First-principles data

HfZr$_2$NbO$_8$ (Amm2, orthorhombic) by r2SCAN (remark: doubtful: a missing or small moment may come from starting with too little spin, or none) => calculated band gap 0.00 eV
Li$_2$TiWO$_6$ (R3, rhombohedral) by GW (G0W0@PBEsol) => calculated band gap 4.62 eV
CsBrF (I4/mmm, tetragonal) by PBEsol => cell parameter a 4.279 Å, c-axis length 19.60 Å, ρ 4.291 g/cm³, average nearest-neighbour interatomic distance 2.570 Å
CdSb (P6$_3$mc, hexagonal) by PET-OMat-S (machine-learned potential) => volume 33.7 Å^3/atom [experiment: CdSb (Pbca): volume 28.46 Å³/atom (diffraction)]
ordered Ge$_{0.5}$Si$_{0.5}$O$_2$ (P321, trigonal) by PBEsol => CBM effective mass 0.57 m_0
ordered MgGe$_{0.5}$Sn$_{0.5}$O$_3$ (Cc, monoclinic), +1.5% biaxial strain in the (100) plane by r2SCAN => longest Ge bond length in the first coordination shell 1.807 Å, strain along the (100) plane normal -0.957 %
W$_2$MoSi$_6$ (C222, orthorhombic) by revPBE => volume 13.7 Å^3/atom
LaTaO$_4$ (P2/c, monoclinic), +0.5% uniaxial strain along [001] by PET-OMat-S (machine-learned potential) => volume 14.1 Å^3/atom [experiment: unstrained LaTaO4 (Cmc21): volume 13.70 Å³/atom (diffraction)]
Ti6GaPb (Pm-3) by revPBE => calculated band gap 0.00 eV
ordered In$_{0.5}$Ga$_{0.5}$N (P4/mmm, tetragonal) by PBEsol => G$_H$ 114.5 GPa, VRH Young's modulus 286.9 GPa, c$_{11}$ 366.8 GPa, c$_{12}$ 69.91 GPa, c$_{13}$ 140.7 GPa, c$_{33}$ 303.6 GPa
V$_4$Co$_4$N (Imm2, orthorhombic), -2% uniaxial strain along [010] by PBEsol => cell parameter a 5.752 Å, b-axis lattice constant 6.179 Å, c-axis length 5.433 Å, ρ 7.800 g/cm³, average nearest-neighbour interatomic distance 2.006 Å, shortest N–neighbor distance in the first coordination shell 1.831 Å
ordered PbS$_{0.25}$Se$_{0.75}$ (I4/mmm, tetragonal), +0.75% uniaxial strain along [001] by PBEsol => average strain perpendicular to the loading direction -0.065 %